## Ag2AlF5 (silver aluminum fluoride) [Immm, orthorhombic]
optPBE-vdW results
enthalpy of formation: -2.5 eV/atom

## Rh4SiP [R-3m, rhombohedral]
HSE06 hybrid DFT results
elastic tensor component C33: 300.3 GPa
elastic tensor component C44: 131.2 GPa
polycrystalline Poisson's ratio ν (Hill average): 0.367
longitudinal acoustic velocity (polycrystalline average): 6.053 km s⁻¹
transverse acoustic velocity vT in polycrystalline form: 2.772 km s⁻¹
Debye temperature derived from elastic moduli: 386.6 K

## 4H-tin disulfide [P6_3mc, hexagonal]
r2SCAN0 results
theoretical bandgap energy: 3.0 eV
observed: band gap = 2.22 eV (4-layer polytype, optical absorption)

## TaAu5 intermetallic [C2/m, monoclinic], +3% biaxial (001) strain at constant perpendicular cell length
r2SCAN meta-GGA results
minimum optical phonon frequency ω_min at the Γ point (imaginary modes negative): 14.60 1/cm

## HfTiSi [I4/mmm]
MACE-MPA-0 (machine-learned potential) results
bulk modulus K: 153 GPa

## MnRh intermetallic [Pm-3m, cubic], (110)-plane biaxial strain: +0.8%
DFT (PBEsol) results
remark: without LO-TO splitting
highest-frequency Γ mode without LO–TO splitting: 232 1/cm

## SnGe (tin germanide) [P-3m1, trigonal]
MACE-MPA-0 (machine-learned potential) results
volume per atom: 30 Å3/atom

## L10 AgPd, 1/1 SL
r2SCAN meta-GGA results
theoretical bandgap energy: 0.0 eV

## Sc4HfTiIn6 intermetallic [I4/mmm, tetragonal], (001)-plane biaxial strain: +1.5%
DFT (PBEsol) results
remark: without LO-TO splitting
highest-frequency Γ mode without LO–TO splitting: 244 1/cm

## CuPb2As3 (copper lead arsenide) [Cc, monoclinic], (010)-plane biaxial strain: +1.5%
DFT-LDA results
density of electronic states g(E) within roughly 0.4 eV on either side of the Fermi level: 0.274 states/eV per atom
strain-induced change in total energy: 3.637 meV/atom
half-trace of the in-plane stress tensor (compression negative): 1.331 GPa

## MgLaNS [P4/mmm, tetragonal]
DFT-LDA results
enthalpy of formation: -1.4 eV/atom

## KBaAs (potassium barium arsenide) [F-43m, cubic]
SCAN results
remark: doubtful
harmonic mean of the directional hole effective masses: 1.272 mₑ

## CsAlC2S2O4 [P-1, triclinic]
DFT (PBEsol) results
remark: doubtful: the cell and its end members may not have kept one structure
mixing energy relative to CsAlC2O6 and CsAlC2S6 in the R-3 structure: 58.93 meV/atom

## SrZn2O3 (strontium zinc oxide) [Immm, orthorhombic]
DFT (PBEsol) results
bulk modulus K: 132 GPa

## AuAg2Zn intermetallic [I4/mmm, tetragonal], at the lattice parameters of AuCu2Zn
DFT (PBEsol) results
theoretical bandgap energy: 0.0 eV

## Sr2GeTe2F2 [P-4m2, tetragonal]
SCAN+rVV10 results
volume per atom: 26 Å3/atom

## Ta2PtTi3 [R-3m]
WC results
density of electronic states g(E) within roughly 0.2 eV on either side of the Fermi level: 0.702 states/eV per atom

## Be4MgSe4Te [Imm2, orthorhombic]
PET-OMat-S (machine-learned potential) results
bulk modulus K: 62 GPa

## RuRhAl2 [Fm-3m]
HSE06 hybrid DFT results
density of electronic states g(E) within roughly 0.2 eV on either side of the Fermi level: 0.200 states/eV per atom
average vF: 11.33 10⁵ m/s

## Sc2Ge2S7 [C2/m]
r2SCAN meta-GGA results
mass density: 2.981 g/cm³
avg. NN distance rNN: 2.270 angstrom
lattice parameter a: 8.451 angstrom
b lattice parameter: 10.52 angstrom
c: 5.904 angstrom
β (conventional cell): 102.7 °

## ZnSm2Y [P4mm]
PET-OMat-S (machine-learned potential) results
enthalpy of formation: -0.2 eV/atom

## Fe6Al3VSi2 (iron aluminum vanadium silicide) [Cmmm, orthorhombic], uniaxially strained by +1.6% along [001]
AM05 results
density of electronic states g(E) within roughly 0.4 eV on either side of the Fermi level: 0.770 states/eV per atom

## ZnSc4Zr [P4/mmm]
r2SCAN meta-GGA results
bulk resistivity at room temperature: 87 uOhm cm

## Al3P2As [I-4m2], +1.5% biaxial strain in the (001) plane
SCAN results
theoretical direct band gap: 2.182 eV